Simulation summary

Formula	Symmetry	Method	Remark	Result	measured
Magnéli phase V4O7	-	HSE06+D3	-	cell length a 5.480 Å; lattice parameter b 6.779 Å; lattice parameter c 6.907 Å; unit cell angle ∠(b, c) 63.56 degrees; β 71.48 degrees; γ 76.38 degrees	a = 5.504 Å (four-circle X-ray diffraction, on the paper's own axes)
C15 TaV2	Fd-3m	vdW-DF3-opt2	-	net spin moment 0.00 μ_B/atom	-
rock salt LiCl	Fm-3m	rVV10	-	longitudinal wave velocity vl 5.62 km s⁻¹; transverse sound velocity vt 3.29 km s⁻¹; Debye temp. 424 K	longitudinal speed of sound 5.273 km/s (rock salt, 295 K, Hill average of single-crystal constants, ultrasonic pulse), transverse speed of sound 3.108 km/s (rock salt, 300 K, Hill average of single-crystal constants, ultrasonic pulse), Debye temperature 422 K (calorimetric, low-temperature limit)
Fe2MnSi	Fm-3m	rVV10	-	cell volume per atom 11.0 Å³ per atom	volume 10.92 Å³/atom (diffraction)
D022 TiAl3	-	GGA-PBEsol	-	cell volume per atom 15.6 Å³ per atom	-
stibnite Sb2S3	Pnma	optB86b-vdW	without LO-TO splitting	highest optical phonon frequency at Γ 322 cm⁻¹	-
gamma-CsPbI3	Pnma	GGA-PBEsol	-	cell volume per atom 46.4 Å³ per atom	volume 44.39 Å³/atom (293 K, diffraction)
TlAsSe2	P21/c	r²SCAN	-	cell length a 6.365 Å; lattice parameter b 24.218 Å; lattice parameter c 12.733 Å; β 108.78 degrees	-